Simulation summary

## hexagonal BN, biaxially strained by -1% in the (0001) plane
GW (G0W0 from PBE) results
calculated smallest valence-to-conduction band gap at the same k-point: 5.221 eV
lab value: BN (hexagonal (layered), P63/mmc): smallest direct gap = 6.42 eV (film, 300 K, photocurrent excitation spectroscopy)

## hexagonal La<sub>2</sub>O<sub>2</sub>S (P-3m1), biaxially strained by +0.75% in the (0001) plane
PBE results
mean atomic volume: 20 A^3/atom
lab value: unstrained La2O2S (P-3m1): volume = 19.70 Å³/atom (diffraction)

## AgTl<sub>4</sub>MnF<sub>9</sub> (Pmc2<sub>1</sub>)
r2SCAN results
highest spin moment of any atom: 2.830 Bohr magnetons

## GaP (P-6m2)
MS2 results
mean atomic volume: 17 A^3/atom
lab value: GaP (F-43m): volume = 20.24 Å³/atom (diffraction)

## ZrSiO<sub>4</sub> (F-43m)
PBE results
m<sub>e</sub>*: 0.66 m₀

## ScPb<sub>2</sub>SbO<sub>6</sub> (P4/mmm)
MACE-MPA-0 (machine-learned potential) results
mean atomic volume: 14 A^3/atom

## alpha-CsCl (Pm-3m)
B3PW91 results
calculated smallest valence-to-conduction band gap at the same k-point: 7.132 eV
lab value: band gap = 8.3 eV (CsCl type, mostly low-temperature values)

## PbSnSSe (Pm), biaxially strained by -2% in the (001) plane
rev-vdW-DF2 results
m<sub>e</sub>*: 0.24 m₀

## LaYO<sub>3</sub> (P3m1), biaxially strained by -1.5% in the (10-10) plane
LDA results
remark: without LO-TO splitting
maximum zone-center phonon frequency (no LO-TO splitting): 518 cm-1

## NbWSi<sub>4</sub> (C2/m), biaxially strained by +0.75% in the (100) plane
PBE results
unit-cell edge length a: 8.653 Å
unit cell dimension b: 3.281 Å
unit-cell parameter c: 6.566 Å
D<sub>calc</sub>: 7.487 g/cm3
⟨d<sub>NN</sub>⟩: 2.662 Å
smallest first-neighbour distance of silicon: 2.658 Å

## ZrSiC<sub>2</sub> (P6<sub>3</sub>mc)
HSE06@PBE results
calculated electronic band gap: 1.6 eV

## monoclinic Ga<sub>2</sub>O<sub>3</sub>
PET-OMat-S+D3(BJ) (machine-learned potential) results
mean atomic volume: 11 A^3/atom
lab value: volume = 10.44 Å³/atom (273 K, diffraction)

## PbAl<sub>2</sub>HfO<sub>6</sub> (R32)
HSE06 results
calculated electronic band gap: 3.5 eV

## Pt<sub>3</sub>Pd<sub>2</sub>Ni<sub>2</sub> (R3m)
EAM (force field) results
remark: without LO-TO splitting
maximum zone-center phonon frequency (no LO-TO splitting): 250 cm-1

## ordered Cd<sub>0.5</sub>Zn<sub>0.5</sub>S<sub>0.5</sub>Se<sub>0.5</sub> (R3m)
PBEsol results
unit-cell edge length a: 4.016 Å
unit-cell parameter c: 20.13 Å
D<sub>calc</sub>: 5.119 g/cm3
⟨d<sub>NN</sub>⟩: 2.438 Å
smallest first-neighbour distance of zinc: 2.409 Å
distance from Zn to its farthest first-shell neighbor: 2.430 Å

## β-CoAl, under an applied pressure of 5 GPa
revPBE results
mean atomic volume: 11 A^3/atom

## CuSbS<sub>2</sub> (R-3m)
PBEsol+SOC results
mean atomic volume: 18 A^3/atom
lab value: CuSbS2 (Pnma): volume = 20.70 Å³/atom (diffraction)

## CrMoN2 (P-3m1), -3% biaxial strain in the (10-10) plane, other dimensions held
PBE results
remark: doubtful
near-Fermi-level density of states (DOS, window half-width ≈ 0.2 eV): 0.633 states/eV per atom
mean carrier speed at the Fermi energy: 4.510 10⁵ m/s
strain energy: 50.27 meV atom⁻¹
avg. in-plane stress (+ = tension): -31.02 GPa

## Ga4PAs3 (P3m1)
TASK results
m<sub>e</sub>*: 0.16 m₀
lab value: GaP0.25As0.75 (alloy, F-43m): electron mass = 0.15 m_e (5.7e+18 carriers per cm³, 300 K, n-type, reflectivity and Faraday rotation)

## ordered Cd<sub>0.75</sub>Hg<sub>0.25</sub>Te (Cm), biaxially strained by -1% in the (100) plane
Stillinger-Weber (force field) results
mean atomic volume: 33 A^3/atom

## Hf<sub>3</sub>S<sub>4</sub>Se<sub>2</sub> (P-3m1), biaxially strained by +2% in the (0001) plane
PBE+D3(BJ) results
lowest q = 0 optical phonon frequency ν<sub>opt</sub> (minus sign if imaginary): 20.26 cm-1

## sphalerite ZnTe, biaxially strained by -0.5% in the (001) plane
r2SCAN+D3(BJ) results
calculated smallest valence-to-conduction band gap at the same k-point: 1.969 eV
lab value: unstrained ZnTe (F-43m): band gap = 2.26 eV (bulk)

## In<sub>2</sub>GaAs<sub>2</sub>Sb (P3m1)
PET-OMAD-S (machine-learned potential) results
mean atomic volume: 28 A^3/atom

## GaAlO<sub>3</sub> (Cc)
PBE results
mean atomic volume: 13 A^3/atom

## Cd<sub>2</sub>Sn<sub>2</sub>C<sub>3</sub> (R3m)
SevenNet-l3i5 (machine-learned potential) results
C<sub>11</sub>: 116.0 GPa
C<sub>12</sub>: 103.9 GPa
C<sub>13</sub>: 66.63 GPa
C<sub>33</sub>: 160.3 GPa
C<sub>44</sub>: -39.58 GPa

## ordered NbAs<sub>0.5</sub>P<sub>0.5</sub> (Imm2), ε<sub>biax</sub> = -2.25% in the (001) plane, all other strains zero
LDA results
⟨d<sub>NN</sub>⟩: 2.487 Å
smallest first-neighbour distance of phosphorus: 2.468 Å
distance from P to its farthest first-shell neighbor: 2.486 Å

## ZrTaN2 (P-3m1)
PBE results
near-Fermi-level density of states (DOS, window half-width ≈ 0.2 eV): 0.435 states/eV per atom
mean carrier speed at the Fermi energy: 4.820 10⁵ m/s
G<sub>H</sub>: 179.1 GPa
Young's modulus (Voigt–Reuss–Hill average): 438.6 GPa
C<sub>11</sub>: 486.4 GPa
C<sub>12</sub>: 131.8 GPa

## RuSi<sub>2</sub> (Fm-3m)
LAK results
mean atomic volume: 15 A^3/atom

## ordered WTiS<sub>3.5</sub>Se<sub>0.5</sub> (Pm)
PBE+D3(BJ) results
D<sub>calc</sub>: 5.843 g/cm3
⟨d<sub>NN</sub>⟩: 2.414 Å
unit-cell edge length a: 5.655 Å
unit cell dimension b: 3.216 Å
unit-cell parameter c: 11.98 Å
lattice parameter β (conventional cell): 90.03 °

## FeB-type YPt
PBEsol results
mean atomic volume: 21 A^3/atom

## rock-salt SiC (Fm-3m)
PBEsol results
near-Fermi-level density of states (DOS, window half-width ≈ 0.2 eV): 0.146 states/eV per atom
relative energy E<sub>rel</sub> vs. the P63mc (form 1) polymorph: 661.0 meV atom⁻¹

## Mn6PbCSn3 (P63/mmc)
PBE results
highest spin moment of any atom: 2.140 Bohr magnetons